Simulation summary

- Al2MgO4 spinel: revTPSS formation energy -3.0 eV per atom [observed: formation enthalpy -2300.3 kJ/mol (spinel, 298 K)]
- perovskite NdO3Sc: r²SCAN+D4 isotropic shear modulus 89.6 GPa, isotropic Young's modulus 230 GPa, isotropic Poisson's ratio 0.283, elastic constant C11 291 GPa, elastic constant C12 117 GPa, elastic constant C13 133 GPa
- antifluorite GeMg2: revPBE formation energy -0.3 eV per atom [observed: formation enthalpy -115 kJ/mol (CaF2 type (C1), 298 K)]
- type-I clathrate Au3Ba4Ge20: r²SCAN+D3 formation energy -0.4 eV per atom
- δ-CW: vdW-DF-cx longitudinal speed of sound 7.11 km/s, transverse speed of sound 4.31 km/s, Debye temperature 648 K [observed: longitudinal speed of sound 6.89 km/s (ultrasonic), transverse speed of sound 4.3 km/s (ceramic, hot-pressed, 2.8 wt% W2C, about 1% porosity), Debye temperature 617 K (from elastic constants, per gram-atom basis, average or preferred value)]
- MgIn2S4 [Imma]: B3LYP lattice constant a 7.749 Å, lattice constant b 7.674 Å, lattice constant c 10.848 Å
- CuGeLa3Se7 [P6_3, No. 173]: r²SCAN cohesive energy 4.75 eV per atom
- AsK3S11Ta2 [Cc, No. 9]: r²SCAN+D4 lattice constant a 14.357 Å, lattice constant b 12.500 Å, lattice constant c 9.530 Å, cell angle β 100.14 degrees
- euclase (AlBeHO5Si): r²SCAN+D3 lattice constant a 4.618 Å, lattice constant b 14.270 Å, lattice constant c 4.765 Å, cell angle β 100.22 degrees [observed: c = 4.633 Å (euclase, monoclinic, single crystal, 300 K, P21/a setting, single-crystal XRD, on the paper's own axes)]
- PbSe2Ta [P-6m2, No. 187]: SCAN volume 24 Å³ per atom [observed: volume 23.96 Å³/atom (diffraction)]
- CeIn5Rh [P4/mmm, No. 123]: revPBE spin moment of Ce 0.76 μB [observed: ordered moment 0.75 μB (for Ce)]
- calciotantite (CaO11Ta4): revPBE lattice constant a 6.311 Å, lattice constant c 12.404 Å [observed: a = 6.213, c = 12.265 Å (diffraction)]
- FeO4Sb2 [P4_2/mbc, No. 135]: r²SCAN+rVV10 (remark: without LO-TO splitting) highest zone-center phonon frequency 700 cm⁻¹ [observed: highest zone-centre phonon 709 cm⁻¹ (polarised Raman)]
- PdCrO2 [R-3m]: r²SCAN+D3 spin moment of Cr 2.32 μB [observed: ordered moment 2.2 μB (for Cr, at 2 K, by neutron diffraction, on a single crystal)]
- BiCdClO2 [P2_1/m, No. 11]: GGA-PBE lattice constant a 6.446 Å, lattice constant b 4.261 Å, lattice constant c 7.642 Å, cell angle β 94.34 degrees [observed: a = 7.588, b = 4.14, c = 6.059 Å (293 K, powder X-ray diffraction, on the paper's own axes)]
- Si3U [Pm-3m, No. 221]: vdW-DF2 net magnetic moment 0.0 μB per atom